Calculated properties

Q: What does DFT-r2SCAN give for CuAg2 (I4/mmm)?
A: The average imaginary part of the interband relative permittivity (800–2500 nm) is 3.9.

Q: What does r²SCAN+U+rVV10 give for Rb4Cu3PuCl12 (Fmmm)?
A: The D(E_F) is 0.074 per eV per atom.

Q: What does DFT-r2SCAN give for GdRuO3 (Pnma)?
A: The shear elastic modulus is 74.6 GPa, the elastic modulus (E) is 199 GPa, the Poisson's ratio is 0.34, the ρ_calc is 8.69 g/cm³, the bulk modulus B is 197 GPa and the universal anisotropy index A^U is 0.58.

Q: What does DFT-r2SCAN give for Mg6ZnSb (Amm2)?
A: The unscreened Drude plasma energy is 4.60 eV, the minimum Drude plasma frequency over polarization directions is 3.84 eV, the lowest plasmon energy is 12.26 eV, the plasmonic quality factor −ε_1/ε_2 at 633 nm is 0.73, the fraction of incident sunlight absorbed by an opaque specimen is 22 % and the visible light transmittance of a 10 nm film is 13 %.

Task: estimate the DFT-HSE06 result for infinite-layer SrFeO2.
Answer: maximum absolute site-projected moment within Fe spheres 3.42 Bohr magnetons
Experimentally, SrFeO2 (P4/mmm) has an ordered moment of 3.6 μB (for Fe, 10 K, neutron powder diffraction).

Task: estimate the r²SCAN+U result for CeBiFe2O6 (Pc).
Answer: m_e* (DOS) 9.0 mₑ, N_C (300 K) 6.8e+20 per cm³, spacing of the two lowest conduction bands in the spin channel of the CBM 0.00 eV, ΔE from CBM to opposite-spin CBM 0.01 eV, density of states effective mass of holes 26 mₑ and effective density of states for holes at T = 300 K 3.3e+21 per cm³

Q: What does DFT-r2SCAN give for Hf3Co6Ga2 (Im-3m)?
A: The avg. Bader charge (Hf) is 1.31 e, the avg. Bader charge (Co) is -0.54 e and the avg. Bader charge (Ga) is -0.34 e.

Q: What does r²SCAN+rVV10 give for Y4SnPSe2 (P2/m)?
A: The minimum Y–P interatomic distance is 2.85 Å, the minimum Y–Se interatomic distance is 2.91 Å and the minimum Y–Sn interatomic distance is 2.94 Å.

Task: estimate the DFT-r2SCAN result for Ca2AgAu4Ga3 (P-4m2).
Answer: volume-normalised absorption cross-section of a small spherical particle in water over 400–700 nm 31 μm²/μm³ and volume-normalised absorption cross-section of a small spherical particle in water over 700–1350 nm 3.9 μm²/μm³

Task: estimate the DFT-r2SCAN result for Zr4Ni (C2/m).
Answer: avg. Bader charge (Zr) 0.40 e and avg. Bader charge (Ni) -1.61 e

Q: What does DFT-r2SCAN give for Cr2Rh3Ir3 (Pmmm)?
A: The volume magnetization μ_0M is 0.30 T and the spin polarization ratio at the Fermi level is 37 %.

Q: What does r²SCAN+rVV10 give for Sc5Bi4 (I4/m)?
A: The relative change in magnetic moment per unit volumetric strain, (dM/M)/(dV/V) is 0.59 and the bulk modulus B is 42.2 GPa.